compound & symmetry & case & functional & result & experiment \\
\hline
Al$_4$Ba & Immm, no. 71 & Rb$_{Ba}$ defect, -3% equibiaxial strain parallel to (100), Rb doping level 20% & DFT (PBE) & cell length a 4.443 Å; cell length b 4.663 Å; unit-cell edge length c 10.99 Å; ⟨d⟩ from the doped site to its 16 NNs 3.521 Å; per-atom volume change ΔV/V$_0$ -0.162 % & - \\
CoPtSi$_4$ & R$\bar{3}$m, no. 166 & - & DFT (PBEsol) & cell length a 3.866 Å; unit-cell edge length c 19.58 Å; density 7.201 g cm⁻³; mean NN distance 2.317 Å; shortest interatomic distance d$_{min}$ 2.257 Å & - \\
Ga$_3$InSe$_4$ & P3m1, no. 156 & - & PBE+D3(BJ) & cell length a 3.831 Å; unit-cell edge length c 16.18 Å & - \\
GeSi7 & R3m & P substituting for Ge, 1 in 4 & DFT (PBEsol) & cell length a 3.855 Å; unit-cell edge length c 37.53 Å; ⟨d⟩ from the doped site to its 4 NNs 2.344 Å; per-atom volume change ΔV/V$_0$ -1.149 % & - \\
stannite Cu2ZnGeSe4 & I-42m & Pb substituting for Cu, 12.5% Pb & r2SCAN meta-GGA & cell length a 5.668 Å; unit-cell edge length c 11.45 Å; ⟨d⟩ from the doped site to its 4 NNs 2.853 Å; per-atom volume change ΔV/V$_0$ 5.521 % & - \\
HfOs$_2$ Laves phase & - & - & DFT (PBE) & cell length a 5.209 Å; unit-cell edge length c 8.569 Å & a = 5.189, c = 8.487 Å (polycrystal, powder X-ray diffraction) \\
Ge$_2$IrNi$_3$Si$_2$ & Pm, no. 6 & As$_{Si}$ defect (6-fold site), doped with 12.5% arsenic & DFT (PBEsol) & cell length a 5.304 Å; cell length b 3.405 Å; unit-cell edge length c 5.843 Å; ⟨d⟩ from the doped site to its 6 NNs 2.458 Å; per-atom volume change ΔV/V$_0$ 0.717 % & - \\
HfMoSe₄ & #164 & Sb substitutional on Se (site 2 of 4), 4.17% Sb & PBE+D3(BJ) & cell length a 3.419 Å; unit-cell edge length c 25.76 Å; ⟨d⟩ from the doped site to its 3 NNs 3.063 Å; per-atom volume change ΔV/V$_0$ -0.499 % & - \\